| compound | symmetry | method | heat of formation [eV/atom] | experiment |
|---|---|---|---|---|
| PdZnAs | F-43m, #216 | r2SCAN | -0.30 | - |
| Na3PO4 | P213, #198 | r2SCAN | -2.32 | Na3PO4 (P-421c): formation enthalpy -1917.4 kJ/mol (298 K) |
| Tl6PdO3 | P-31m | HSE06 | -0.40 | - |
| Ta2O3(C2O4)2 | Cmmm, #65 | r²SCAN+rVV10 | -1.89 | - |
| HgSiSe3 | P42/mnm, #136 | r²SCAN+rVV10 | -0.38 | - |
| MgCuSn | P4/nmm, #129 | PBEsol | -0.15 | - |
| Cd2PoSe | Pmn21, #31 | r2SCAN | -0.55 | - |
| Sc2SeI2 | P-3m1, #164 | r2SCAN | -1.56 | - |
| CrTiN2 | R-3m | r2SCAN | -1.37 | - |
| K2NbSbO6 | Fm-3m, #225 | r2SCAN | -2.27 | - |
| InAlI4 | I41/a, #88 | r²SCAN+rVV10 | -0.66 | - |
| Ba6N3H2I | P-3m1, #164 | r²SCAN+rVV10 | -0.91 | - |
| Na2VO2N | Pna21, #33 | r²SCAN+rVV10 | -1.88 | - |
| L12 ScPt3 | Pm-3m | r2SCAN | -1.12 | formation enthalpy -380 kJ/mol |
| PtGaSe | P21/c | HSE06 | -0.69 | - |
| K2RhInH6 | R-3m, #166 | HSE06 | -0.22 | - |